- Ta5N6 in P63/mcm, no. 193, +1.5% equibiaxial strain in (10-10): PBEsol lattice parameter c 10.51 Å, theoretical density 13.42 g/cm3, average nearest-neighbour interatomic distance 2.145 Å, smallest first-neighbour distance of nitrogen 2.130 Å, longest N bond length in the first coordination shell 2.202 Å, strain perpendicular to the (10-10) plane -0.951 % [experiment: unstrained Ta5N6 (P63/mcm): a = 5.176, c = 10.353 Å (diffraction)]